Computed values

## AlSc₂ (space group #194)
r2SCAN0 results
cell parameter a: 4.892 Å
unit-cell parameter c: 6.160 Å
observed: a = 4.888, c = 6.166 Å (Ni2In type, powder, X-ray diffraction)

## ferroelectric LN (space group #161)
revPBE results
cell parameter a: 5.241 Å
unit-cell parameter c: 14.139 Å
observed: a = 5.147, c = 13.856 Å (trigonal, distorted ilmenite type, single crystal)

## cerium tritelluride (space group #63)
AM05 results
cell parameter a: 4.355 Å
cell parameter along the b axis: 26.201 Å
unit-cell parameter c: 4.357 Å
observed: b = 26.02 Å (single crystal, X-ray diffraction, on the paper's own axes)

## tantalum nickel sulfide (space group #63)
r2SCAN+D4 results
cell parameter a: 3.421 Å
cell parameter along the b axis: 12.334 Å
unit-cell parameter c: 15.128 Å
observed: a = 3.415, b = 12.146, c = 15.097 Å (orthorhombic, earlier experimental structure determination, on the paper's own axes)